Simulation summary

Task: estimate the r²SCAN result for InAl5As3Sb3 (P3m1).
Answer: lattice parameter a 4.245 Å and c lattice constant 20.82 Å

Q: What does r²SCAN give for a Lu-on-Pt substitution (next to 10 Pt and 2 Ti) in TiPt8 (#139) (substituted fraction x = 1/24) (remark: doubtful)?
A: The substitutional energy is -2.76 eV.

Task: estimate the r²SCAN result for a Sb-on-Ca substitution in sodalite-type tetracalcium trialuminate (substituted fraction x = 1/8).
Answer: theoretical widest DOS gap near the Fermi level EF 2.270 eV and theoretical HOMO-LUMO gap 0.000 eV

Task: estimate the WC result for Ga substituting for Au (next to 6 Au, 6 La and 2 Sr) in SrLa5Au6 (C2/m) (1 in 18) (remark: doubtful: it includes the strain energy of another functional's geometry).
Answer: substitutional energy 0.31 eV

Task: estimate the PET-OMAD-S (machine-learned potential) result for Hf2CSe (#160).
Answer: bulk elastic modulus 159 GPa

Q: What does PBEsol give for the Ti4Mo (010) surface (#11) (8.7 Å thick film)?
A: The vacuum work function is 4.36 eV.

Q: What does HSE06 give for an Au-on-Cu substitution in Pd3CuGa2 (#123) (substituted fraction x = 1/4)?
A: The substitutional energy is 0.26 eV.

Q: What does rMS-RPBEl give for a Cl-on-Te substitution (site 3 of 3) in ordered HgS0.2Se0.2Te0.6 (#8) (substituted fraction x = 1/9) (remark: doubtful: it includes the strain energy of another functional's geometry)?
A: The substitutional energy is -0.15 eV.

Task: estimate the r²SCAN result for Ca3Ni3Ga8 (P-1).
Answer: density of electronic states g(E) within roughly 0.4 eV on either side of the Fermi level 0.332 states/eV per atom

Q: What does HISS give for NiPdAuZn (#47) (remark: doubtful: the cell isn't fully relaxed)?
A: The volume per atom is 14.5 A^3/atom.

Task: estimate the r2SCAN+SOC result for VNi2Ga (Fm-3m).
Answer: density of electronic states g(E) within roughly 0.4 eV on either side of the Fermi level 0.871 states/eV per atom

Q: What does MACE-MPA-0 (machine-learned potential) give for a Li-on-Al substitution in D03 Cu3Al (substituted fraction x = 1/8)?
A: The substitutional energy is 0.53 eV.

Q: What does AM05 give for Mo5Sn (#65)?
A: The theoretical band gap is 0.00 eV.

Task: estimate the HSE06 result for Hg6TeS5 (#1).
Answer: theoretical band gap 1.51 eV

Q: What does r2SCAN+D3(BJ) give for the CaSn2Bi2 (0001) surface (#166) (8.9 Å thick film)?
A: The IP is 4.02 eV.

Q: What does r2SCAN0 give for STO (#74) (remark: doubtful)?
A: The theoretical widest DOS gap near the Fermi level EF is 4.416 eV and the theoretical HOMO-LUMO gap is 4.416 eV.
When SrTiO3 (Pm-3m) is measured, the band gap is 3.2 eV (powder, photoelectrochemical photocurrent spectrum).

Q: What does r2SCAN+D3(BJ) give for an Al-on-Ga substitution in BaMg2Ag2Ga2 (#166) (substituted fraction x = 1/8)?
A: The substitutional energy is 0.42 eV.

Task: estimate the LDA result for the neutral S vacancy (site 2 of 2) in In5GaSe4S2 (#156) (36-atom simulation cell, with respect to the elemental phases) (remark: doubtful: it includes the strain energy of another functional's geometry).
Answer: ΔEf 2.78 eV

Task: estimate the HSE06 result for a P-on-As substitution (site 5 of 7) in InGa6As7 (#8) (substituted fraction x = 1/21) (remark: doubtful: it includes the strain energy of another functional's geometry).
Answer: substitutional energy 0.02 eV

Task: estimate the HSE06 result for PtPd3 (#139) (remark: doubtful: it includes the strain energy of another functional's geometry).
Answer: formation energy -0.01 eV per atom

Q: What does MACE-MPA-0 (machine-learned potential) give for Sc2ZnAl3 (#194)?
A: The formation energy is -0.46 eV per atom.

Task: estimate the r²SCAN result for the neutral In vacancy (site 4 of 4) in In4NAs3 (#4) (32-atom supercell).
Answer: theoretical HOMO-LUMO gap 0.000 eV

Q: What does HSE06 give for PdAu3In2 (#12)?
A: The theoretical band gap is 0.00 eV.

Task: estimate the PBEsol result for ordered Cu2Si0.25Ge0.75 (#107).
Answer: formation energy 0.01 eV per atom

Q: What does HSE06 give for the ScBiSe3 (010) surface (#11) (3.9 Å thick film)?
A: The IP is 6.30 eV.

Q: What does MS-B86bl give for paramontroseite vanadium dioxide (#62)?
A: The density of electronic states g(E) within roughly 0.4 eV on either side of the Fermi level is 0.382 states/eV per atom, the DOS spin polarization near EF is 99.91 % and the largest on-site spin moment is 1.098 μB.

Q: What does PBEsol give for the bct tin (001) surface (#139) (6.7 Å thick film) (remark: doubtful)?
A: The vacuum work function is 4.01 eV.
Experimentally, Sn (I41/amd) has a work function of 4.35 eV.

Q: What does vdW-DF-C09 give for a Ba-on-La substitution (8-fold site) in La4CuO7 (#12) (substituted fraction x = 1/12) (remark: doubtful: it includes the strain energy of another functional's geometry)?
A: The substitutional energy is 3.32 eV.

Task: estimate the r2SCAN+D3(BJ) result for a Cr-on-Ni substitution in O1-nickel dioxide (substituted fraction x = 1/9).
Answer: theoretical widest DOS gap near the Fermi level EF 0.380 eV and theoretical HOMO-LUMO gap 0.380 eV

Q: What does PET-MAD-S 1.6 (machine-learned potential) give for ordered Sn0.2Ge0.8Se0.8Te0.2 (#160)?
A: The VRH shear modulus G is 20.51 GPa, the VRH Young's modulus is 49.70 GPa, the elastic stiffness coefficient c11 is 76.60 GPa, the elastic stiffness coefficient c12 is 19.57 GPa, the elastic stiffness coefficient c13 is 21.41 GPa and the elastic stiffness coefficient c33 is 24.18 GPa.

Task: estimate the r²SCAN result for a Zr-on-Ti substitution (site 3 of 3) in Ti5B6 (#65) (substituted fraction x = 1/20).
Answer: density of electronic states g(E) within roughly 0.4 eV on either side of the Fermi level 0.447 states/eV per atom

Q: What does WC give for a Pb-on-Al substitution (next to 6 Al and 6 Co) in Co2Al5 (#194) (substituted fraction x = 1/20) (remark: doubtful: it includes the strain energy of another functional's geometry)?
A: The substitutional energy is 3.26 eV.